DFT results

## CuPt-ordered Ga2PAs
PBEsol results
V/N: 21 Å3/atom

## tetragonal silver indium bismuth oxide AgInBi2O7 (I-4m2, No. 119), at a pressure of 2.5 GPa
AM05 results
V/N: 15 Å3/atom

## orthorhombic SnF2Br2 (Cmmm, No. 65)
PET-OMAD-S+D3(BJ) (machine-learned potential) results
V/N: 27 Å3/atom

## tetragonal ZnSbPO (P4/nmm, No. 129), at a pressure of 3 GPa
LDA results
V/N: 15 Å3/atom

## orthorhombic AgBF4 (Cmcm, No. 63)
PBE results
V/N: 15 Å3/atom
measured: AgBF4 (Pnma): volume = 12.09 Å³/atom (diffraction)

## half-Heusler HfNiSi, (001) plane strained biaxially by -0.75%
PW91 results
V/N: 16 Å3/atom

## tetragonal scandium aluminum oxide ScAlO3 (I4/mcm, No. 140)
PBEsol results
V/N: 9 Å3/atom
measured: ScAlO3 (Pnma): volume = 9.30 Å³/atom (293 K, diffraction)

## CoSbO3 (P4mm)
rev-vdW-DF2 results
V/N: 13 Å3/atom

## rhombohedral magnesium cobalt oxide MgCoO2 (R-3m, No. 166)
PBEsol results
V/N: 9 Å3/atom

## SnGeSi (P3m1)
GFN1-xTB (tight binding) results
V/N: 26 Å3/atom

## tetragonal zirconium titanium selenide ZrTiSe4 (I-4m2, No. 119), (001) plane strained biaxially by +3%
LDA results
V/N: 24 Å3/atom
measured: unstrained ZrTiSe4 (P2/m): volume = 23.13 Å³/atom (diffraction)

## tetragonal barium hafnium zirconium oxide Ba2HfZrO6 (P4/mmm, No. 123), at a pressure of 4.5 GPa
PBEsol results
V/N: 14 Å3/atom